Simulation summary

GaTe (space group R-3m), sheet, 3 layers / HISS (remark: doubtful: this k-mesh is coarse for a metal) / CBM depth below vacuum: 3.86 eV
tetragonal SiS2 (space group I-42d), Cu substituting for Si, 1 in 8 / SCAN / computed largest energy gap near the Fermi level: 2.915 eV / computed ε(lowest unoccupied) − ε(highest occupied): 0.000 eV
(112̄0)-oriented dimolybdenum carbide surface (space group #166), 8.9 Å thick film / r2SCAN meta-GGA / γ_surf: 3.34 J/m²
Ni₄ZnAl₃ (space group #123), substitutional gallium on the aluminum site (site 1 of 2), substituted fraction x = 1/12 / DFT (PBEsol) / average DOS within approximately ±0.4 eV of the Fermi level: 0.476 states/eV per atom
(101̄0)-oriented SrSn₂Se₃ surface (space group #164), 14.8 Å thick film / DFT (PBEsol) / computed bandgap: 0.57 eV
Sr3InAlSi2 (space group Imm2), (010) surface, 7.2 Å film / HSE12s (remark: doubtful) / average DOS within approximately ±0.2 eV of the Fermi level: 0.509 states/eV per atom
Ga₂Al₃ (space group #166) / HSE06 hybrid DFT (remark: doubtful: it includes the strain energy of another functional's geometry) / heat of formation: 0.04 eV atom⁻¹
Mg2Si (space group Pnma), (001) surface, 4.0 Å film / HISS / E_vac − E_VBM: 3.23 eV
(101)-oriented TiBi₄ surface (space group #124), 8.9 Å thick film / vdW-DF3-opt1 / E_vac − EF: 4.31 eV
(0001)-oriented CoAl₃ surface (space group #194), 7.5 Å thick film / DFT-LDA / E_vac − EF: 3.70 eV
(110)-oriented RbKCl₂ surface (space group #225), 5.4 Å thick film / OFR2 (remark: doubtful: it includes the strain energy of another functional's geometry) / γ_surf: 0.23 J/m²
Sc₂RuNi (space group #225), substitutional zirconium on the scandium site, substituted fraction x = 1/16 / r2SCAN+SOC / average DOS within approximately ±0.4 eV of the Fermi level: 0.447 states/eV per atom
SnSi3CGe3 (space group R3m), (11-20) surface, 9.6 Å film / r2SCAN meta-GGA / average nearest-neighbor distance ⟨dNN⟩: 2.222 Å / slab thickness d between the centres of the outermost atoms: 8.611 Å / closest atom–atom distance: 1.767 Å
(101̄0)-oriented IrPt₂ surface (space group #164), 7.2 Å thick film / MS0 (remark: doubtful: it includes the strain energy of another functional's geometry) / γ_surf: 2.31 J/m²
(100)-oriented ZrTiGe₂O₈ surface (space group #35), 9.6 Å thick film / r2SCAN meta-GGA / γ_surf: 1.13 J/m²
La₃CoBi (space group #166), substitutional ruthenium on the cobalt site, substituted fraction x = 1/7 / vdW-DF3-opt1 / average DOS within approximately ±0.4 eV of the Fermi level: 0.907 states/eV per atom
Ta4Co5Sb5 (space group I-4), Pd substituting for Co (7-fold site), 1 in 10 / r2SCAN meta-GGA / unit cell dimension a: 9.317 Å / lattice constant c: 5.946 Å / average distance from the dopant site to its 7 nearest neighbors: 2.631 Å / relative variation of the volume per atom: 1.764 %
CdZn₂P₂ (space group #12) / DFT (PBEsol) / volume per atom: 17.8 Å³ per atom
CoPd₂Ni₄ (space group #160) / SevenNet-l3i5 (machine-learned potential) / heat of formation: 0.08 eV atom⁻¹
MgVO₃ (space group #63), substitutional molybdenum on the magnesium site, doped with 25% molybdenum / r2SCAN meta-GGA / total magnetization of the cell: 6 Bohr magnetons / largest atomic spin magnetic moment: 2.078 Bohr magnetons
calcium pyroniobate (space group #12) / rev-vdW-DF2 (remark: doubtful: it includes the strain energy of another functional's geometry) / heat of formation: -3.02 eV atom⁻¹ [measured: Ca2Nb2O7 (P21): formation enthalpy -3346 kJ/mol (298.15 K)]
La₃PtTe₂ (space group #139) / DFT (PBEsol) (remark: without LO-TO splitting) / maximum zone-center phonon frequency (no LO-TO splitting): 157 1/cm
(101̄0)-oriented Ni₂Zn₂Ge surface (space group #164), 6.8 Å thick film / r2SCAN meta-GGA / average nearest-neighbor distance ⟨dNN⟩: 2.351 Å / slab thickness d between the centres of the outermost atoms: 5.473 Å / closest atom–atom distance: 2.241 Å
NbMo₃N₄ (space group #156), substitutional carbon on the nitrogen site (site 4 of 8), doped with 4.17% carbon / r2SCAN meta-GGA / average DOS within approximately ±0.4 eV of the Fermi level: 0.350 states/eV per atom